First-principles data

In experiments on Ba2Bi3 (Immm), the volume is 38.43 Å³/atom (293 K, diffraction). PET-MAD-S 1.6 (machine-learned potential) gives Ba2Bi3 in #12 a volume of 39.2 Å³ per atom.
DFT (PBEsol) predicts that BiLi2Na in #71 has a volume of 20.7 Å³ per atom.